When a (10-10)-oriented surface of wurtzite aluminum monophosphide (10.0 Å thick film) is calculated with DFT-PBEsol, the computed minimum direct band gap is 1.841 eV. In experiments on bulk AlP (F-43m), the smallest direct gap is 3.62 eV (experimental value from Madelung's handbook).
We ran DFT-r2SCAN on a (101)-oriented surface of tetragonal FeZr2 in I4/mcm (4.2 Å thick film) and found that its N(E) within ~0.2 eV of EF is 1.158 states/eV per atom.
We ran HSE06@PBE on a neutral Si interstitial (Si_i) in sinoite (disilicon dinitride oxide) (30-atom supercell) and found that its computed widest DOS gap near the Fermi level EF is 3.299 eV and its computed electronic gap between occupied and empty levels is 3.299 eV.
We ran DFT (LDA) on ScInO3 in R-3 and found that its unit-cell parameter a is 5.361 angstrom, its lattice parameter c is 14.19 angstrom, its theoretical density is 5.860 g cm⁻³, its mean nearest-neighbour (NN) spacing is 2.053 angstrom and its separation of the closest pair of atoms is 2.041 angstrom.